Within r²SCAN+U, rhombohedral chromium(III) oxide (R$\bar{3}$c) is found to have a volume of 10 Å³/atom. When it is measured, the volume is 9.64 Å³/atom (diffraction).
trigonal MoNi$_3$O$_6$ (P$\bar{3}$m1) was studied in r²SCAN+U, where its volume equals 11 Å³/atom.